Compound & Symmetry & Functional & Result & experimental value \\
\hline
chalcopyrite silver indium telluride & - & PBE0 & a 6.526 Å; c 12.818 Å & a = 6.42, c = 12.59 Å (chalcopyrite, 298 K) \\
ZnAl2O4 spinel & Fd-3m & optB86b-vdW & volume 10 Å^3/atom & volume 9.44 Å³/atom (diffraction) \\
Ge1 Ir1 & Pnma, no. 62 & r2SCAN meta-GGA & volume 16 Å^3/atom & volume 15.37 Å³/atom (diffraction) \\
Cu1 Hg1 O6 Se2 & P2$_{1}$/c, no. 14 & r2SCAN+rVV10 & a 7.541 Å; b lattice parameter 10.281 Å; c 7.411 Å; unit-cell angle β 94.38 degrees & - \\
mercuric sulfate (HgSO$_{4}$) & Pmn2$_{1}$, no. 31 & vdW-DF-cx & computed E$_{g}$ 1.4 eV & band gap 4.13 eV (298 K, UV-Vis-NIR transmittance) \\
zircon-type yttrium chromate(V) & - & DFT (PBEsol) & computed E$_{g}$ 0.0 eV & - \\
antimony telluroiodide (SbTeI) & C2/m, no. 12 & HSE06 hybrid DFT & computed E$_{g}$ 1.3 eV & SbTeI (phase not stated): optical gap 1.25 eV (along c, E parallel to c) \\
Co3 Nb1 & P6$_{3}$mc, no. 186 & revPBE & spin moment of niobium 0.34 μ_B; spin moment of cobalt 1.51 μ_B & - \\